Computed values

| Crystal | Space group | Case | observed | Method | Remark | Result |
|---|---|---|---|---|---|---|
| orthorhombic InGaAs2 | Cmmm | lattice fixed to that of InGaSb2 | - | PBEsol | - | mean nearest-neighbor separation 2.856 angstrom; mean radius of the first coordination shell around the arsenic site 3.331 angstrom |
| orthorhombic TaMnIrNi | Pmmm | - | - | r2SCAN | doubtful | orbital contribution to the magnetic moment of the most magnetic element 0.020 μ_B |
| monoclinic BaV2O5 | C2/m | - | - | PBEsol | doubtful | formation energy from the elements -2.7 eV atom⁻¹ |
| Ni2Ge | P-62m | - | - | LDA | - | mean atomic volume 11 Å³/atom |
| Ag3AuSb4Te4 | P1 | Cm order | - | PBEsol | - | mean atomic volume 26 Å³/atom |
| L10 MnPd | P4/mmm | - | - | PBEsol | not the ground state | wavenumber of the lowest-lying optical phonon at the Brillouin zone centre (negative if imaginary) 198.9 1/cm |
| Li2HCl | R-3m | +3% biaxial strain in the (0001) plane, other dimensions held | - | PET-OMat-S (machine-learned potential) | without LO-TO splitting | highest phonon wavenumber at q = 0 (without LO–TO splitting) 752 1/cm |
| monoclinic Co3Au3Ag2 | Pm | - | - | r2SCAN | - | mean atomic volume 16 Å³/atom |
| half-Heusler TiPtGe | F-43m | +2.4% biaxial strain parallel to (110) | - | r2SCAN | - | calculated E_g (direct) 1.738 eV |
| 4H-SiC | - | - | SiC (cubic, F-43m): smallest direct gap = 6.0 eV (300 K) | GW (G₀W₀@r2SCAN) | - | calculated E_g (direct) 4.552 eV |
| orthorhombic CaPb2Hf3O9 | Cmmm | - | - | LDA | - | calculated bandgap energy 2.9 eV |
| AlGaNb2O8 | Cm | +1% uniaxial strain along [001] | - | GLLB-SC | - | calculated bandgap energy 6.0 eV |
| tetragonal Zr2HgGa | P4/mmm | lattice fixed to that of Zr2HgAl | - | WC | - | DOS within ~0.2 eV of E_F 0.737 states/eV per atom; mean Fermi velocity ⟨v_F⟩ 4.012 10⁵ m/s |
| hexagonal Zr3Pd2PtIn3 | P-62m | lattice fixed to that of Ti3Pd2PtIn3 | - | HISS | - | calculated bandgap energy 0.0 eV |
| monoclinic Sc2Ga4AlInO12 | C2 | [100] axis strained uniaxially by +2% | - | r2SCAN | - | a-axis lattice constant 9.852 angstrom; b 8.988 angstrom; c-axis length 5.284 angstrom; crystallographic density D_x 5.054 g cm⁻³; mean nearest-neighbor separation 1.885 angstrom; shortest Ga–neighbor distance in the first coordination shell 1.825 angstrom |
| orthorhombic AgAlS2 | Pna21 | - | AgAlS2 (I-42d): band gap = 3.13 eV (single crystal, room-temperature gap) | DD-RSH-CAM | - | calculated bandgap energy 4.0 eV |
| A15 V3Si | Pm-3n | [111] axis strained uniaxially by +0.75% | unstrained V3Si (Pm-3n): volume = 13.30 Å³/atom (diffraction) | PBEsol | - | mean atomic volume 13 Å³/atom |
| W2CoRh | P1 | P1 order with 50% unlike pairs | - | r2SCAN | - | crystallographic density D_x 15.95 g cm⁻³; mean nearest-neighbor separation 2.605 angstrom; a-axis lattice constant 5.123 angstrom; b 5.446 angstrom; c-axis length 6.916 angstrom |
| orthorhombic CdMn2O4 | Imma | - | - | PET-OMat-S (machine-learned potential) | - | wavenumber of the lowest-lying optical phonon at the Brillouin zone centre (negative if imaginary) 71.40 1/cm |
| monoclinic TiPd2Ag4 | C2/m | - | - | MS1 | - | DOS within ~0.2 eV of E_F 0.446 states/eV per atom |
| MnCo2PtNi4 | P4/mmm | - | - | vdW-DF2 | - | DOS within ~0.2 eV of E_F 1.284 states/eV per atom; spin polarization near E_F -41.26 %; maximum local spin moment 2.881 μ_B |
| orthorhombic FrRbMnF5 | Pmmm | - | - | r2SCAN | - | mean atomic volume 21 Å³/atom |
| trigonal K2SrPbGe2O7 | P3 | - | - | MN12-SX | - | lowest photon energy hν with α ≥ 10 μm⁻¹ 4.784 eV; optical reflectivity at a wavelength of 589 nm 8.129 %; refractive index at 589 nm 1.798; 589 nm extinction coefficient 0.000; refractive index at 193 nm 1.894; 193 nm extinction coefficient 0.622 |
| tetragonal KNaAl2Ge2 | P4mm | at p = 2 GPa | - | PBEsol | - | mean atomic volume 22 Å³/atom |